Simulation summary

compound & space group & case & experimental value & functional & average volume per atom [Å³ per atom] \\
\hline
Al$_{4}$FeMn & No. 123 & - & - & MACE-MPA-0 (machine-learned potential) & 13 \\
NbO$_{4}$Tl$_{3}$ & No. 44 & - & - & DFT (PBEsol) & 21 \\
Al$_{5}$CoY & No. 123 & uniaxial strain ε = +3% along [100] & - & r²SCAN+rVV10 & 17 \\
MnCo & Pmma & at 4 GPa & - & DFT (r2SCAN) & 10 \\
AgGeInSe$_{4}$ & No. 82 & uniaxial strain ε = +1% along [001] & - & hybrid DFT (HSE06) & 27 \\
Mg$_{5}$Y & No. 65 & - & - & revTPSS & 24 \\
Rh$_{5}$W & No. 189 & - & - & r²SCAN+SOC & 14 \\
O$_{6}$TiV$_{3}$ & No. 146 & - & - & HISS & 10 \\
ordered Sn$_{2}$Te$_{0.5}$S$_{2.5}$ & No. 8 & - & - & r²SCAN+rVV10 & 25 \\
TiZrTa2Si2 & I4mm & - & - & PET-OMAD-S (machine-learned potential) & 17 \\
CdHgSSe & No. 160 & - & - & DFT (PBEsol) & 27 \\
Al$_{2}$InN$_{4}$Sc & No. 115 & +2.4% (001) biaxial strain & - & SCAN & 13 \\
GaNiO$_{3}$ & No. 194 & -1% (11$\bar{2}$0) biaxial strain & - & HSEsol & 10 \\
AuCuK$_{2}$Se$_{2}$ & No. 12 & - & - & DFT (r2SCAN) & 31 \\
CaAl2Si2-type As$_{2}$BaCd$_{2}$ & - & P = 1 GPa & - & DFT (r2SCAN) & 27 \\
AlScZr$_{2}$ & No. 123 & - & - & PET-OMAD-S (machine-learned potential) & 21 \\
AuCuSn & No. 107 & - & - & SevenNet-0 (machine-learned potential) & 18 \\
Ba2RhVO6 & Fm-3m & - & - & DFT (r2SCAN) & 12 \\
WRu3 & P4/mmm & - & - & DFT (r2SCAN) & 14 \\
Ir$_{2}$TiZn & No. 123 & - & - & SCAN+rVV10 & 14 \\
Ba$_{4}$CuO$_{6}$Zn & No. 12 & - & - & r²SCAN+rVV10 & 17 \\
CoPt2Ni & P4/mmm & - & - & EAM (force field) & 13 \\
CuNb$_{5}$ & No. 65 & - & - & DFT (PBEsol) & 17 \\
Cl$_{4}$CsK$_{2}$Tl & No. 10 & - & - & MACE-MPA-0 (machine-learned potential) & 36 \\
iridium & No. 139 & - & Ir (Fm-3m): volume = 14.15 Å³/atom (diffraction) & vdW-DF3-opt1 & 15 \\
Al$_{2}$AuCuSe$_{4}$ & No. 82 & - & - & DFT (r2SCAN) & 23 \\
Ag$_{2}$Ba$_{2}$Bi$_{2}$S$_{5}$Se & No. 6 & - & - & hybrid DFT (HSE06) & 27 \\
h-Al$_{2}$Ti & - & - & volume = 16.09 Å³/atom (diffraction) & DFT (LDA) & 15 \\
CuHgNaSSe$_{3}$Sn & No. 1 & - & - & DFT (PBEsol) & 26 \\
Ga2AlPSb2 & I-4m2 & - & - & DFT (r2SCAN) & 26 \\
CoNb$_{2}$Ti$_{3}$ & No. 123 & - & - & DFT (r2SCAN) & 16 \\
SSe$_{5}$TiZr$_{2}$ & No. 8 & P = 2 GPa & - & r²SCAN+D3(BJ)-ATM & 23 \\